HSE06@PBE gives Cd2ZnTe3 [#156] (under biaxial strain of -3.6% in the (0001) plane) a calculated direct gap E_g,dir of 1.232 eV.

PBE gives TiSiO4 [#186] (under biaxial strain of -0.5% in the (0001) plane) a calculated direct gap E_g,dir of 3.937 eV.

vdW-DF-C09 gives SrPbCl4 [#129] a calculated direct gap E_g,dir of 3.019 eV.

PBE0@PBE predicts that MgTe [#216] has a calculated direct gap E_g,dir of 3.759 eV. Experimentally, it has a band gap of 3.5 eV (quoted in the Experimental column of Table 1).

HSE06 predicts that SrPbBi4O8 [#38] has a calculated direct gap E_g,dir of 2.250 eV.

GFN1-xTB (tight binding) gives ordered W0.5Mo0.5Se2 [#187] (+2.25% biaxial (0001) strain at constant perpendicular cell length) a calculated direct gap E_g,dir of 1.076 eV. Experimentally, unstrained W0.5Mo0.5Se2 (alloy, P63/mmc) has a smallest direct gap of 1.56 eV (optical absorption at room temperature).

PBEsol predicts that BaMg2P2 [#164] has a calculated direct gap E_g,dir of 1.705 eV.

HSE06@PBE gives In5B3N8 [#35] a calculated direct gap E_g,dir of 1.384 eV.

HSE06@PBE predicts that SnSi2O6 [#15] (under biaxial strain of -1% in the (100) plane) has a calculated direct gap E_g,dir of 5.238 eV.

HSE06 predicts that ordered Mg0.25Zn0.75S [#156] has a calculated direct gap E_g,dir of 3.590 eV. When Mg0.25Zn0.75S (alloy, P63mc) is measured, the band gap is 3.95 eV (film, 300 K, optical transmission).

GW (G0W0 from PBEsol) gives BeCdNCl [#156] (at 5 gigapascals) a calculated direct gap E_g,dir of 1.284 eV.

HSE06@PBE gives ordered HgBr0.5I0.5 [#107] a calculated direct gap E_g,dir of 3.096 eV.

HSE06@PBE gives ordered Hf0.75Zr0.25S2 [#115] a calculated direct gap E_g,dir of 1.661 eV.

GFN1-xTB (tight binding) predicts that Mo2S3Se [P3m1] (remark: doubtful: it relaxed to a cell whose proportions differ from the given one's by over 8%) has a calculated direct gap E_g,dir of 0.942 eV.

r2SCAN gives Rb4CdAsP [#160] a calculated direct gap E_g,dir of 1.034 eV.

HSE06 gives Mg2Ge2N3Cl3 [R3] (+3.6% biaxial strain in the (10-10) plane) a calculated direct gap E_g,dir of 2.899 eV.

HSE06@PBE gives Al2AsSb [R3m] a calculated direct gap E_g,dir of 0.958 eV.

HSEsol gives Sc5AlN6 [#146] (at the lattice parameters of Ga5AlN6) a calculated direct gap E_g,dir of 4.580 eV.

r²SCAN0 predicts that rutile-type FeF2 (-0.5% [001] uniaxial strain) has a calculated direct gap E_g,dir of 4.871 eV and a largest atomic spin magnetic moment of 3.760 μ_B. Measurements on unstrained FeF2 (P42/mnm) find an ordered moment of 4.05 μB (for Fe, at a low temperature).

HSEsol predicts that CuGaI4 [#82] (under biaxial strain of +2.25% in the (001) plane) has a calculated direct gap E_g,dir of 2.927 eV.

PBE gives ordered Ge1.5Si1.5N4 [#166] (under biaxial strain of +1.5% in the (0001) plane) a calculated direct gap E_g,dir of 1.640 eV.

PBE gives LaYCO [R3m] a calculated direct gap E_g,dir of 0.237 eV.

HSE06 gives Ga2AlPAs2 [P3m1] a calculated direct gap E_g,dir of 1.722 eV.

PBE gives ordered Ga0.5Al0.5N [#156] (under biaxial strain of +1% in the (0001) plane) a calculated direct gap E_g,dir of 2.648 eV.

PBE0@PBE gives Cs2YAuCl6 [#225] a calculated direct gap E_g,dir of 4.645 eV.

GW (G0W0 from LDA) gives B1 CaS (at 0.5 gigapascals) a calculated direct gap E_g,dir of 5.061 eV. As measured, CaS (NaCl structure, Fm-3m) at ambient pressure has a smallest direct gap of 5.34 eV (2 K, at X).

HSE06@PBE predicts that MgCd2SeTe2 [#8] (uniaxially strained by +3% along [010], zero transverse strain) has a calculated direct gap E_g,dir of 1.752 eV.

GW (G0W0 from PBE) gives InAlO3 [Cm] (-3% biaxial strain in the (001) plane) a calculated direct gap E_g,dir of 3.545 eV.

HSE06 gives a two-dimensional crystal of GeSb2Te4 a calculated direct gap E_g,dir of 1.090 eV.

HSE06@PBE predicts that AgNO3 [R3m] has a calculated direct gap E_g,dir of 4.170 eV.

RPBE predicts that ordered YTa0.5Nb0.5O4 [#5] (+3% [010] uniaxial strain) has a calculated direct gap E_g,dir of 4.010 eV.

HSE03 predicts that a two-dimensional crystal of Sc2SSeTe has a calculated direct gap E_g,dir of 2.104 eV.